Calculated properties

Crystal; Space group; System; experiment; Method; Result
Ba2O7Ra2; P2/m; -; -; r2SCAN+rVV10; "crystal density 6.98 g/cm^3; energy above the convex hull of competing phases 15 meV atom⁻¹; cohesive energy (E_coh) 4.73 eV per atom"
hexagonal Ga2S3; P61; -; "Ga2S3 (Cc): cohesive energy = 3.92 eV per atom (heats of formation); Ga2S3 (hexagonal): density = 3.7 g/cm³"; r2SCAN; "crystal density 3.56 g/cm^3; energy above the convex hull of competing phases -32 meV atom⁻¹; cohesive energy (E_coh) 3.70 eV per atom"
PbTi2O6; C2/m; -; -; r2SCAN+U; "crystal density 6.09 g/cm^3; energy above the convex hull of competing phases 19 meV atom⁻¹"
O21Sr20Ti; P-3; -; -; r2SCAN; average volume per atom 17 Å³ per atom
VSb2; Pnnm; no spin; VSb2 (I4/mcm): volume = 20.18 Å³/atom (293 K, diffraction); r2SCAN; average volume per atom 22 Å³ per atom
Ba5Ta6O18; P4/mmm; -; -; r2SCAN; magnetization M 0.0 μ_B/atom
B2GeMo2(001) surface; Pmmn; slab: large; -; the study of adsorption in BEEF-vdW (on RPBE's structures); σ(E_ads) of CO from the BEEF-vdW ensemble 0.05 eV
N12Th3W4; Im-3; -; -; r2SCAN; "crystal density 10.76 g/cm^3; energy above the convex hull of competing phases 103 meV atom⁻¹; cohesive energy (E_coh) 6.65 eV per atom; N(EF) 0.07 per eV per atom"
Ga2N4SnZn; Pmn21; -; -; HSE06; calculated Eg 2.1 eV
Al2LiO6Sb; R3; -; -; r2SCAN; "crystal density 4.92 g/cm^3; energy above the convex hull of competing phases 41 meV atom⁻¹; cohesive energy (E_coh) 5.38 eV per atom"
Se2Si; C2/c; -; Se2Si (phase not stated): formation enthalpy = -177.6 kJ/mol (single crystal, 298.15 K, fluorine combustion calorimetry); HSE06+D3; enthalpy of formation -0.5 eV per atom
GeSc; Cmcm; -; -; PBEsol; "crystal density 5.26 g/cm^3; N(EF) 0.50 per eV per atom"
B6NpO12; P1; -; -; HSE06; calculated Eg 3.7 eV
AsCa2GaO3Zn; P4/nmm; -; -; the study of doping limits (r2SCAN, against HSE06's band edges); n-type Fermi-level limit below EC 0.70 eV
Au2C3Ta4; P-3m1; -; -; r2SCAN; enthalpy of formation -0.5 eV per atom
CsO12Rb4Sn8Tl3; R3; -; -; r2SCAN; magnetization M 0.0 μ_B/atom
Au2Hf3N2(001) surface; Pmmn; -; -; r2SCAN; electron work function 4.1 eV
AlF12LiSn2; P-1; -; -; r2SCAN; bulk modulus 28 GPa
GeMo6Se31Ta10; R3m; -; -; r2SCAN+rVV10; average volume per atom 22 Å³ per atom
Sb2Sn5Te2; P-3m1; -; -; r2SCAN+rVV10; average volume per atom 30 Å³ per atom
K2MoO4; Fd-3m; -; K2MoO4 (monoclinic, C2/m): density = 3.105 g/cm³ (X-ray powder diffraction); r2SCAN+rVV10; "crystal density 3.31 g/cm^3; cohesive energy (E_coh) 5.01 eV per atom"
BaBeH4(210) surface; Pnma; -; -; r2SCAN; surface energy γ 0.4 J/m2
AuPt3(0001) surface; P-3m1; -; -; r2SCAN; "r2SCAN-calculated hydrogen adsorption energy ΔE_H 0.16 eV; r2SCAN-calculated sulfur adsorption energy ΔE_S -0.11 eV; E_ads(H) − E_ads(S) (r2SCAN) 0.27 eV"
BPd2; P-3m1; -; BPd2 (orthorhombic, Pnnm): density = 9.93 g/cm³ (theoretical density); r2SCAN; "crystal density 9.68 g/cm^3; cohesive energy (E_coh) 4.98 eV per atom; N(EF) 0.296 per eV per atom"